formula & symmetry & case & experiment & functional & result \\
\hline
NbTaAsP & Cm & 1 + 1 superlattice & - & PET-MAD-S 1.6 (machine-learned potential) & isotropic shear modulus μ (Hill approximation) 100.2 GPa; E$_{VRH}$ 249.4 GPa; highest zone-center phonon frequency of the computed cell 389.4 cm⁻¹; Voigt-Reuss-Hill Poisson ratio ν$_{VRH}$ 0.245; longitudinal sound speed in the polycrystalline material 5.598 km/s; transverse acoustic velocity v$_{T}$ in polycrystalline form 3.254 km/s \\
Zn2Si & Fm-3m & - & - & PET-OMat-S (machine-learned potential) & isotropic shear modulus μ (Hill approximation) 15.76 GPa; E$_{VRH}$ 43.95 GPa; c$_{11}$ 84.18 GPa; c$_{12}$ 61.52 GPa; c$_{44}$ 19.66 GPa; highest zone-center phonon frequency of the computed cell 218.2 cm⁻¹ \\
GaPd & Pm$\bar{3}$m & - & - & PET-OMat-S (machine-learned potential) & isotropic shear modulus μ (Hill approximation) 27.62 GPa; E$_{VRH}$ 77.33 GPa; c$_{11}$ 148.5 GPa; c$_{12}$ 119.1 GPa; c$_{44}$ 42.03 GPa; Voigt-Reuss-Hill Poisson ratio ν$_{VRH}$ 0.400 \\
YBiO3 & P3m1 & 1 + 1 superlattice & - & HSE06 hybrid DFT & isotropic shear modulus μ (Hill approximation) 42.42 GPa; E$_{VRH}$ 114.0 GPa; Voigt-Reuss-Hill Poisson ratio ν$_{VRH}$ 0.344; longitudinal sound speed in the polycrystalline material 4.742 km/s; transverse acoustic velocity v$_{T}$ in polycrystalline form 2.311 km/s; Debye temperature Θ$_{D}$ from the average sound velocity 317.3 K \\
Y3PSbAs & P4/mmm & 1 + 1 superlattice & - & PET-OMAD-S (machine-learned potential) & isotropic shear modulus μ (Hill approximation) 43.91 GPa; E$_{VRH}$ 110.2 GPa; Voigt-Reuss-Hill Poisson ratio ν$_{VRH}$ 0.255; longitudinal sound speed in the polycrystalline material 4.921 km/s; transverse acoustic velocity v$_{T}$ in polycrystalline form 2.823 km/s; Debye temperature Θ$_{D}$ from the average sound velocity 320.0 K \\
YPd2SiP & I4mm & - & - & SevenNet-l3i5 (machine-learned potential) & isotropic shear modulus μ (Hill approximation) 37.89 GPa; E$_{VRH}$ 104.0 GPa; c$_{11}$ 179.3 GPa; c$_{12}$ 104.1 GPa; c$_{13}$ 115.6 GPa; c$_{33}$ 189.3 GPa \\
Bi2VSbO8 & I-4 & 1 + 1 superlattice & - & SevenNet-l3i5 (machine-learned potential) & isotropic shear modulus μ (Hill approximation) 23.19 GPa; E$_{VRH}$ 65.30 GPa; highest zone-center phonon frequency of the computed cell 733.1 cm⁻¹; Voigt-Reuss-Hill Poisson ratio ν$_{VRH}$ 0.408; longitudinal sound speed in the polycrystalline material 4.524 km/s; transverse acoustic velocity v$_{T}$ in polycrystalline form 1.781 km/s \\
Cu$_{2}$SnIn & P$\bar{3}$m1 & 2 + 2 superlattice & - & PET-OMAD-S (machine-learned potential) & isotropic shear modulus μ (Hill approximation) 26.51 GPa; E$_{VRH}$ 71.95 GPa; Voigt-Reuss-Hill Poisson ratio ν$_{VRH}$ 0.357; longitudinal sound speed in the polycrystalline material 3.807 km/s; transverse acoustic velocity v$_{T}$ in polycrystalline form 1.796 km/s; Debye temperature Θ$_{D}$ from the average sound velocity 228.7 K \\
CdSr$_{2}$Si & Amm2 & - & - & PET-OMAD-S (machine-learned potential) & isotropic shear modulus μ (Hill approximation) 19.51 GPa; E$_{VRH}$ 48.71 GPa; highest zone-center phonon frequency of the computed cell 231.3 cm⁻¹; Voigt-Reuss-Hill Poisson ratio ν$_{VRH}$ 0.248; longitudinal sound speed in the polycrystalline material 3.679 km/s; transverse acoustic velocity v$_{T}$ in polycrystalline form 2.129 km/s \\
AgCuCs$_{3}$I & Pmma & 2 + 2 superlattice & - & MACE-MPA-0 (machine-learned potential) & isotropic shear modulus μ (Hill approximation) 3.62 GPa; E$_{VRH}$ 9.56 GPa; Voigt-Reuss-Hill Poisson ratio ν$_{VRH}$ 0.321; longitudinal sound speed in the polycrystalline material 1.821 km/s; transverse acoustic velocity v$_{T}$ in polycrystalline form 0.934 km/s; Debye temperature Θ$_{D}$ from the average sound velocity 86.60 K \\
WZ InP & - & - & InP (F-43m): shear modulus 34.3 GPa (isotropic average of measured elastic constants); InP (zincblende, F-43m): Young's modulus 93.8 GPa (isotropic polycrystal average) & r2SCAN meta-GGA & isotropic shear modulus μ (Hill approximation) 34.24 GPa; E$_{VRH}$ 87.91 GPa; c$_{11}$ 117.0 GPa; c$_{12}$ 48.70 GPa; c$_{13}$ 35.49 GPa; c$_{33}$ 136.1 GPa \\
Co2Al2SiGe & P4mm & 1 + 1 superlattice & - & PET-OMat-S (machine-learned potential) & isotropic shear modulus μ (Hill approximation) 68.82 GPa; E$_{VRH}$ 176.6 GPa; highest zone-center phonon frequency of the computed cell 402.0 cm⁻¹; Voigt-Reuss-Hill Poisson ratio ν$_{VRH}$ 0.283; longitudinal sound speed in the polycrystalline material 6.456 km/s; transverse acoustic velocity v$_{T}$ in polycrystalline form 3.553 km/s \\
CdZnMg$_{2}$SSe$_{3}$ & Cm & 1 + 1 superlattice & - & PET-OMAD-S (machine-learned potential) & isotropic shear modulus μ (Hill approximation) 16.34 GPa; E$_{VRH}$ 44.38 GPa; highest zone-center phonon frequency of the computed cell 316.9 cm⁻¹; Voigt-Reuss-Hill Poisson ratio ν$_{VRH}$ 0.358; longitudinal sound speed in the polycrystalline material 4.214 km/s; transverse acoustic velocity v$_{T}$ in polycrystalline form 1.982 km/s \\
SnInCo & P4/mbm & 1 + 1 superlattice & - & MACE-MPA-0 (machine-learned potential) & isotropic shear modulus μ (Hill approximation) 47.04 GPa; E$_{VRH}$ 120.0 GPa; Voigt-Reuss-Hill Poisson ratio ν$_{VRH}$ 0.276; longitudinal sound speed in the polycrystalline material 4.177 km/s; transverse acoustic velocity v$_{T}$ in polycrystalline form 2.324 km/s; Debye temperature Θ$_{D}$ from the average sound velocity 290.9 K \\
AlMo$_{2}$N & P$\bar{6}$m2 & - & - & PET-MAD-S 1.6 (machine-learned potential) & isotropic shear modulus μ (Hill approximation) 137.8 GPa; E$_{VRH}$ 335.4 GPa; c$_{11}$ 346.6 GPa; c$_{12}$ 106.9 GPa; c$_{13}$ 94.72 GPa; c$_{33}$ 514.2 GPa \\
PbInTi$_{4}$ & C2/m & 2 + 2 superlattice & - & PET-OMat-S (machine-learned potential) & isotropic shear modulus μ (Hill approximation) 36.78 GPa; E$_{VRH}$ 98.03 GPa; Voigt-Reuss-Hill Poisson ratio ν$_{VRH}$ 0.333; longitudinal sound speed in the polycrystalline material 4.431 km/s; transverse acoustic velocity v$_{T}$ in polycrystalline form 2.219 km/s; Debye temperature Θ$_{D}$ from the average sound velocity 277.6 K \\
La2ZrTiSiGe & P2221 & 1 + 1 superlattice & - & MACE-MPA-0 (machine-learned potential) & isotropic shear modulus μ (Hill approximation) 25.86 GPa; E$_{VRH}$ 67.31 GPa; Voigt-Reuss-Hill Poisson ratio ν$_{VRH}$ 0.301; longitudinal sound speed in the polycrystalline material 3.878 km/s; transverse acoustic velocity v$_{T}$ in polycrystalline form 2.068 km/s; Debye temperature Θ$_{D}$ from the average sound velocity 239.5 K \\
Li4ReWS6 & R32 & 2 + 2 superlattice & - & PET-OMat-S (machine-learned potential) & isotropic shear modulus μ (Hill approximation) 57.67 GPa; E$_{VRH}$ 140.3 GPa; Voigt-Reuss-Hill Poisson ratio ν$_{VRH}$ 0.217; longitudinal sound speed in the polycrystalline material 5.439 km/s; transverse acoustic velocity v$_{T}$ in polycrystalline form 3.270 km/s; Debye temperature Θ$_{D}$ from the average sound velocity 435.2 K \\
ZnNb$_{3}$ & Pm$\bar{3}$n & - & - & SevenNet-0 (machine-learned potential) & isotropic shear modulus μ (Hill approximation) 27.91 GPa; E$_{VRH}$ 78.94 GPa; c$_{11}$ 183.3 GPa; c$_{12}$ 138.6 GPa; c$_{44}$ 32.39 GPa; highest zone-center phonon frequency of the computed cell 183.1 cm⁻¹ \\
LiAuS & Cmcm & - & - & PET-OMAD-S (machine-learned potential) & isotropic shear modulus μ (Hill approximation) 10.10 GPa; E$_{VRH}$ 26.93 GPa; highest zone-center phonon frequency of the computed cell 434.1 cm⁻¹; Voigt-Reuss-Hill Poisson ratio ν$_{VRH}$ 0.333; longitudinal sound speed in the polycrystalline material 2.600 km/s; transverse acoustic velocity v$_{T}$ in polycrystalline form 1.301 km/s \\
CsBrCl$_{2}$ & R$\bar{3}$m & - & - & SevenNet-l3i5 (machine-learned potential) & isotropic shear modulus μ (Hill approximation) 2.52 GPa; E$_{VRH}$ 6.95 GPa; c$_{11}$ 12.29 GPa; c$_{12}$ 7.74 GPa; c$_{13}$ 4.11 GPa; c$_{33}$ 30.73 GPa \\
HgAuAgLi$_{2}$Hf & Pm & 1 + 1 superlattice & - & PET-MAD-S 1.6 (machine-learned potential) & isotropic shear modulus μ (Hill approximation) 15.88 GPa; E$_{VRH}$ 43.66 GPa; Voigt-Reuss-Hill Poisson ratio ν$_{VRH}$ 0.375; longitudinal sound speed in the polycrystalline material 2.706 km/s; transverse acoustic velocity v$_{T}$ in polycrystalline form 1.212 km/s; Debye temperature Θ$_{D}$ from the average sound velocity 155.7 K \\
SnPt$_{2}$SrSi & P4/nmm & - & - & PET-MAD-S 1.6 (machine-learned potential) & isotropic shear modulus μ (Hill approximation) 35.79 GPa; E$_{VRH}$ 96.52 GPa; c$_{11}$ 159.5 GPa; c$_{12}$ 61.36 GPa; c$_{13}$ 90.15 GPa; c$_{33}$ 156.1 GPa \\
HgGeS & Pmmn & - & - & PET-OMAD-S+D3(BJ) (machine-learned potential) & isotropic shear modulus μ (Hill approximation) 16.14 GPa; E$_{VRH}$ 42.55 GPa; Voigt-Reuss-Hill Poisson ratio ν$_{VRH}$ 0.319; longitudinal sound speed in the polycrystalline material 2.715 km/s; transverse acoustic velocity v$_{T}$ in polycrystalline form 1.401 km/s; Debye temperature Θ$_{D}$ from the average sound velocity 170.5 K \\